At the GGA-PBEsol level, Cu2InAlO4 (P-3m1) (-1.6% biaxial strain in the (0001) plane) shows a volume of 11.5 Å3/atom. According to MACE-MPA-0 (machine-learned potential), Hf3SnO8 (I-42m) has a volume of 11.4 Å3/atom. According to LAK, TiNbSi2 (Cmmm) (-2.4% biaxial strain in the (001) plane) has a volume of 15.2 Å3/atom. At the DFT-LDA level, NaVSe2 (R-3m) shows a calculated E_g of 0.00 eV. According to PBE+D3(BJ), AsSbSTe2 (R3m) (at 3 GPa) (remark: without LO-TO splitting) has an ω_max(Γ) of 219 cm-1. According to GGA-PBE, Pb2NbTiO6 (Pmm2) has a volume of 13.1 Å3/atom. According to r²SCAN, ordered Ga0.5Al0.5N (P3m1) (+0.8% biaxial strain in the (0001) plane) has a harmonic average of the effective mass of holes over crystal directions of 0.708 m_0, a strain energy E_s of 1.917 meV atom⁻¹ and a direction-averaged in-plane stress σ_ip (positive for tension) of 3.689 GPa. According to GGA-PBE, Cs2AgBiCl6 (Fm-3m) (at 4 GPa) has a volume of 29.3 Å3/atom. When Cs2AgBiCl6 (Fm-3m) at ambient pressure is measured, the volume is 31.43 Å³/atom (293 K, diffraction). According to DFT-LDA, ZrCo6Ge3Si3 (P-6m2) (remark: doubtful: the average over energy may be far from the value at the Fermi level itself, and can even change the other way) has an electronic density of states near the Fermi level (within about 0.4 eV) of 0.704 states/eV per atom. At the GGA-PBEsol level, PbSi5Ge6 (P-4m2) shows a volumetric mass density of 4.750 g cm⁻³, a mean NN distance of 2.438 angstrom, a cell length a of 4.001 angstrom, a length of lattice vector c of 17.11 angstrom and an average Pb-site bond length (4 nearest neighbors) of 2.644 angstrom. According to GGA-PBE, zincblende AlP has a volume of 20.9 Å3/atom. According to PBE+D3(BJ), W3ZrS4Se4 (P-6m2) (-1.2% biaxial strain in the (0001) plane) has a calculated E_g of 0.00 eV. At the GGA-PBE level, δ-WN (P-6m2) (at 8 GPa) shows a volumetric strain of -2.027 %. At the vdW-DF-cx level, a 2D sheet of TiSnS2Se2 (on the lattice of HfSnS2Se2) shows a work function φ of 6.09 eV. According to PET-OMat-S (machine-learned potential), ordered WSi0.5Ge0.5 (Pmmm) has a volume of 15.3 Å3/atom. According to GGA-PBE, FePb2TaO6 (C2/m) has a largest local magnetic moment (spin contribution) of 4.192 Bohr magnetons. In experiments on FePb2TaO6 (alloy, R3m), the ordered moment is 3.08 μB (for Fe, 10 K, neutron powder diffraction). According to GGA-PBEsol, ordered In0.5Al0.5BP2 (Amm2) (+1% uniaxial strain along [001]) has a lowest optical-branch frequency at the BZ center (negative for an imaginary mode) of 56.74 cm-1. At the PBE+D3(BJ) level, zinc-blende BP (F-43m) (-1.5% uniaxial strain along [111], other dimensions held) shows a lowest optical-branch frequency at the BZ center (negative for an imaginary mode) of 828.4 cm-1 and an average high-frequency dielectric constant of 9.185. Measurements on unstrained BP (zinc-blende, F-43m) find an electronic permittivity of 8.2. According to GGA-PBE, wurtzite CdSe (P63mc) (remark: without LO-TO splitting) has an ω_max(Γ) of 173 cm-1. At the GLLB-SC level, ZnTe (P3m1) shows a harmonic average of the effective mass of holes over crystal directions of 0.220 m_0. As measured, ZnTe (F-43m) has a hole mass of 0.6 m_e (300 K). At the GGA-PBE level, ZrGeSi2O8 (R3m) shows a harmonic average of the effective mass of holes over crystal directions of 1.880 m_0. According to MACE-MPA-0+D3(BJ) (machine-learned potential), TaIrTe4 (Pmn21) (+2% biaxial strain in the (001) plane) has a strain energy E_s of 8.614 meV atom⁻¹ and a direction-averaged in-plane stress σ_ip (positive for tension) of 2.630 GPa. According to SevenNet-l3i5 (machine-learned potential), Sn4Ge3Si5 (Cm) (+3% biaxial strain in the (100) plane, other dimensions held) has a strain energy E_s of 18.08 meV atom⁻¹ and a direction-averaged in-plane stress σ_ip (positive for tension) of 3.323 GPa. According to MACE-MPA-0 (machine-learned potential), B2 CoGa has a volume of 12.0 Å3/atom. When it is measured, the volume is 11.92 Å³/atom (diffraction). At the r²SCAN level, ordered Na0.5Li0.5YS2 (Cm) shows a volume of 21.4 Å3/atom. At the GGA-PBE level, wurtzite BN (-0.8% uniaxial strain along [11-20]) shows a mean ε_trans of 0.074 %. According to PET-OMat-S (machine-learned potential), Rh2CoNiAl4 (P4/mmm) has a ΔE_f of -0.82 eV per atom. According to GGA-PBE, ordered Co2Hf0.5Zr0.5Si2 (Cmmm) (+3.6% shear strain between [010] and [100]) has an electronic density of states near the Fermi level (within about 0.2 eV) of 0.508 states/eV per atom, a strain energy E_s of 6.293 meV atom⁻¹ and a shear stress σ_s of 4.149 GPa. According to PET-MAD-S 1.6 (machine-learned potential), ecandrewsite (ZnTiO3) (+1.6% uniaxial strain along [11-20]) has a volume of 10.3 Å3/atom. According to rVV10, MoSi2-type Au2Al has an electronic density of states near the Fermi level (within about 0.2 eV) of 0.236 states/eV per atom and an average Fermi velocity of 11.69 10⁵ m/s. According to r2SCAN+D3(BJ)-ATM, ordered Sn0.25Ge0.25Si0.5O2 (Pm) (+0.75% biaxial strain in the (001) plane) has a calculated lowest direct band-gap energy E_dir of 3.179 eV. According to GGA-PBEsol, chalcopyrite CuGaSe2 (I-42d) (-1.6% biaxial strain in the (001) plane) has a volume of 21.4 Å3/atom. Measurements on unstrained CuGaSe2 (I-42d) find a volume of 21.76 Å³/atom (293 K, diffraction).